BN in #187, (0001) plane strained biaxially by -1.5% / rev-vdW-DF2 (remark: doubtful) / hole conductivity effective mass (directional harmonic mean) 0.895 mₑ
beta-SiC, uniaxial [110] strain of -2% / DFT-LDA / hole conductivity effective mass (directional harmonic mean) 0.529 mₑ / E(ε) − E(0) 6.353 meV atom⁻¹ / uniaxial stress (+ tensile, − compressive) -10.24 GPa [observed: unstrained SiC (3C, F-43m): hole mass 0.45 m_e]
vacancy-ordered double perovskite Rb2ZrCl6 in #225 / GGA-PBEsol (remark: doubtful) / hole conductivity effective mass (directional harmonic mean) 1.564 mₑ
antifluorite K2Se in #225 / GGA-PBEsol (remark: doubtful) / hole conductivity effective mass (directional harmonic mean) 2.796 mₑ
Al2SeS in #160 / DFT-LDA / hole conductivity effective mass (directional harmonic mean) 0.464 mₑ / G_VRH 20.51 GPa / E_Hill 51.12 GPa / C11 109.5 GPa / C12 28.14 GPa
AlN, (0001) plane strained biaxially by +2% / GGA-PBE / hole conductivity effective mass (directional harmonic mean) 0.637 mₑ / E(ε) − E(0) 11.19 meV atom⁻¹ / mean in-plane normal stress in the tension-positive convention 8.259 GPa
magnesite (MgCO3) / GGA-PBEsol / hole conductivity effective mass (directional harmonic mean) 3.156 mₑ / G_VRH 67.32 GPa / E_Hill 168.7 GPa / C11 257.6 GPa / C12 76.60 GPa [observed: shear modulus 67.93 GPa (calcite type, 298 K, Hill average from measured single-crystal stiffnesses, ultrasonic pulse), Young's modulus 169.7 GPa (magnesite), C11 259 GPa (magnesite), C12 75.6 GPa (magnesite, 298 K)]
CaZn2As2 in P-3m1, at 2 GPa / GGA-PBE / hole conductivity effective mass (directional harmonic mean) 0.151 mₑ
GaAlPSb in #25 / PBE+D3(BJ) / hole conductivity effective mass (directional harmonic mean) 0.162 mₑ
Na2HgO2 in #139, (001) plane strained biaxially by -4.5% / GGA-PBEsol (remark: doubtful) / hole conductivity effective mass (directional harmonic mean) 1.800 mₑ
zincblende ZnS in #216, pressurized to 2.5 GPa / GGA-PBEsol / hole conductivity effective mass (directional harmonic mean) 0.358 mₑ / G_VRH 34.18 GPa / E_Hill 91.13 GPa / C11 118.0 GPa / C12 77.51 GPa [observed: ZnS (F-43m) at ambient pressure: C11 104.6 GPa (single crystal, 300 K); ZnS (cubic, F-43m) at ambient pressure: C12 65.3 GPa (293 K); ZnS (sphalerite, F-43m) at ambient pressure: shear modulus 31.5 GPa (298 K); ZnS (zincblende, F-43m) at ambient pressure: hole mass 0.59 m_e (300 K), Young's modulus 75 GPa]
zinc-blende BeS in F-43m / GGA-PBEsol / hole conductivity effective mass (directional harmonic mean) 0.452 mₑ
Cu3AlGa2O6 in #12 / DFT-LDA (remark: doubtful) / hole conductivity effective mass (directional harmonic mean) 1.494 mₑ
GaAs, pressurized to 2 GPa / r2SCAN+rVV10 / hole conductivity effective mass (directional harmonic mean) 0.134 mₑ [observed: GaAs (F-43m) at ambient pressure: hole mass 0.5 m_e (averaged)]
NaNGeO in #160 / GGA-PBE / hole conductivity effective mass (directional harmonic mean) 1.449 mₑ
zincblende ZnO, pressurized to 9 GPa / GGA-PBEsol / hole conductivity effective mass (directional harmonic mean) 0.382 mₑ / G_VRH 30.40 GPa / E_Hill 86.49 GPa / C11 203.4 GPa / C12 177.3 GPa [observed: ZnO (hexagonal, P63mc) at ambient pressure: Young's modulus 122 GPa (polycrystal, 293 K); ZnO (wurtzite, P63mc) at ambient pressure: hole mass 0.59 m_e (single value); ZnO (zincite, P63mc) at ambient pressure: shear modulus 44.2 GPa (polycrystal, 298 K, 99% dense, ultrasonic interferometry)]
La2O2Te in #139 / GGA-PBE (remark: doubtful) / hole conductivity effective mass (directional harmonic mean) 0.505 mₑ
Sc2InN3 in P-3m1 / SCAN / hole conductivity effective mass (directional harmonic mean) 0.414 mₑ
C in Fd-3m, -1% biaxial strain in the (001) plane / GLLB-SC / hole conductivity effective mass (directional harmonic mean) 0.335 mₑ [observed: C (diamond, Fd-3m): hole mass 1.1 m_e (single crystal, 1e+16 carriers per cm³, 300 K, type IIb, p-type, optical)]
rocksalt BaS, (001) plane strained biaxially by -0.5% / r2SCAN+D3(BJ) / hole conductivity effective mass (directional harmonic mean) 0.586 mₑ / E(ε) − E(0) 0.796 meV atom⁻¹ / mean in-plane normal stress in the tension-positive convention -0.608 GPa
K2Te in #225, uniaxial [001] strain of -1% / SCAN (remark: doubtful) / hole conductivity effective mass (directional harmonic mean) 2.588 mₑ
GaAlBP3 in #156 / GGA-PBEsol / hole conductivity effective mass (directional harmonic mean) 0.274 mₑ / G_VRH 60.15 GPa / E_Hill 150.1 GPa / C11 174.0 GPa / C12 51.90 GPa
MgO, (111) plane strained biaxially by -3.6% / GGA-PBEsol / hole conductivity effective mass (directional harmonic mean) 0.856 mₑ / G_VRH 147.2 GPa / E_Hill 354.8 GPa / E(ε) − E(0) 32.23 meV atom⁻¹ / mean in-plane normal stress in the tension-positive convention -16.30 GPa [observed: unstrained MgO (Fm-3m): shear modulus 130 GPa, Young's modulus 310 GPa (ceramic, typical value)]
α-GeTe, +1.6% biaxial strain in (0001), no Poisson relaxation / GGA-PBE / hole conductivity effective mass (directional harmonic mean) 0.288 mₑ [observed: GeTe (R3m): hole mass 0.3 m_e (2e+20 carriers per cm³, density-of-states)]